Simulation summary

| formula | space group | case | observed | theory | remark | result |
|---|---|---|---|---|---|---|
| cesium sodium scandium chloride double perovskite | Fm-3m | -1% biaxial strain in the (001) plane | - | HSE06 | - | theoretical E_g^dir 5.550 eV; total energy per atom referenced to zero strain 0.786 meV per atom; average in-plane stress (tensile positive) -0.445 GPa |
| Ag3AuHg2O8 | P-1 | +2% uniaxial strain along [100] | - | PBEsol | - | total energy per atom referenced to zero strain 1.308 meV per atom; uniaxial tensile stress (negative in compression) 1.766 GPa |
| Ti2CoAl5 | C2/m | - | - | PBEsol | - | density of states N(E) averaged over approximately E_F ± 0.2 eV 0.648 states/eV per atom; G_VRH 61.71 GPa; Young's modulus (Voigt–Reuss–Hill average) 158.3 GPa; Poisson's ratio (Voigt–Reuss–Hill average) 0.282; aggregate compressional wave velocity V_P 7.083 km s⁻¹; transverse elastic wave velocity in the polycrystal 3.901 km s⁻¹ |
| Co3Cu3Sb2 | Amm2 | - | - | PBEsol | doubtful | total magnetic moment per atom 0.29 μB per atom |
| ordered Al2Te1.5S1.5 | Cm | - | - | MACE-MPA-0 (machine-learned potential) | - | ΔE_f -0.78 eV per atom |
| Cu4ZnCdSi2S4Se4 | P1 | +0.5% uniaxial strain along [010] | - | PBEsol | - | cell volume per atom 19.7 Å^3/atom |
| In4BiS3 | I4/mmm | - | - | r2SCAN | - | ΔE_f -0.41 eV per atom |
| Co3Pt2PdNi2 | Pmmm | -1.2% uniaxial strain along [001] | - | r2SCAN | - | density of states N(E) averaged over approximately E_F ± 0.2 eV 0.805 states/eV per atom; spin polarization near the Fermi level -62.50 %; maximum local spin moment 2.126 Bohr magnetons; total energy per atom referenced to zero strain 0.898 meV per atom; uniaxial tensile stress (negative in compression) -1.668 GPa |
| MnPd3Ni12 | P4/mmm | - | - | PBEsol+DMFT | - | largest long-lived d-shell local moment in the paramagnetic state 3.575 Bohr magnetons; largest unscreened (instantaneous) d-shell local moment 3.732 Bohr magnetons |
| C14H14N4O6 | P-1 | at 3 GPa | - | r2SCAN+D3(BJ) | - | theoretical E_gap 2.21 eV |
| PtSbSe | P2_13 | - | - | PBEsol | - | bulk modulus K 115 GPa |
| YRuPO | P4/nmm | +1% biaxial strain in the (001) plane | - | HSE06 | - | density of states N(E) averaged over approximately E_F ± 0.2 eV 0.238 states/eV per atom |
| In5GaAlSb7 | R3m | - | - | r2SCAN | - | ΔE_f -0.02 eV per atom |
| KBrCl6 | C2/m | +3% shear strain between [100] and [010] | - | LAK | - | theoretical E_g^dir 2.474 eV |
| AgTiBi2Te4 | P2/m | at 2 GPa | - | MS1 | doubtful | density of states N(E) averaged over approximately E_F ± 0.2 eV 0.547 states/eV per atom |
| antimony triiodide (SbI3) | C2/m | on the lattice of RuI3 | unstrained SbI3 (R-3): band gap 2.2 eV | optB86b-vdW | - | theoretical E_gap 1.31 eV |
| TaCo2 | I4/mmm | - | - | r2SCAN | - | density of states N(E) averaged over approximately E_F ± 0.2 eV 0.570 states/eV per atom; Fermi velocity averaged over the Fermi surface 3.216 10⁵ m/s; spin polarization near the Fermi level -34.81 %; maximum local spin moment 1.593 Bohr magnetons |
| Zn2LaSi2 | P4/mmm | - | - | PET-OMAD-S (machine-learned potential) | without LO-TO splitting | highest optical phonon frequency at Γ 417 cm-1 |
| TiMnRuAl | F-43m | spins up-up-down-down | - | BLYP | - | maximum local spin moment 1.802 Bohr magnetons |
| Hf3PdCu2Zn3 | P-62m | - | - | WC | - | theoretical E_gap 0.00 eV |
| Mg2HfBiO6 | R3 | +2.4% biaxial strain in the (0001) plane | - | TASK | - | density of states N(E) averaged over approximately E_F ± 0.2 eV 0.484 states/eV per atom |
| beryllium peroxide (BeO2) | Pa-3 | - | - | HSE06 | doubtful | directional harmonic mean hole mass ⟨1/m_h*⟩⁻¹ 1.022 m0 |
| GeIn4STe6 | P-3m1 | - | - | LDA (VWN) | - | theoretical E_gap 0.00 eV |
| CrMnAs2 | Pmn2_1 | +1% biaxial strain in the (100) plane | - | MACE-MPA-0 (machine-learned potential) | - | cell volume per atom 15.3 Å^3/atom |
| AlIn2Ga2N5 | Immm | - | - | PBEsol | - | cell volume per atom 10.6 Å^3/atom |
| La2Pd4Ga3Si | P-4m2 | - | - | MS-PBEl | - | ΔE_f -0.89 eV per atom |
| FeCuGa2 | P4/mmm | - | - | r2SCAN | doubtful: it relaxed to a cell whose proportions differ from the given one's by over 8% | cell volume per atom 13.1 Å^3/atom |
| Pd2Ga | C2/m | - | Pd2Ga (Pnma): formation enthalpy -193.2 kJ/mol (powder, direct synthesis calorimetry) | optB86b-vdW | doubtful: it includes the strain energy of another functional's geometry | ΔE_f -0.58 eV per atom |
| Ca2CeIr | Cmcm | - | - | PBEsol | - | spin polarization near the Fermi level 68.51 %; maximum local spin moment 0.630 Bohr magnetons |
| NiZn2Ga | P6_3/mmc | - | - | PET-OMat-S (machine-learned potential) | - | ΔE_f -0.22 eV per atom |
| rutile VO2 | P42/mnm | - | - | PBEsol+SOC | - | total magnetic moment per atom 0.33 μB per atom |
| Ti4NbN4 | I4/m | - | - | HSE06 | - | ΔE_f -1.64 eV per atom |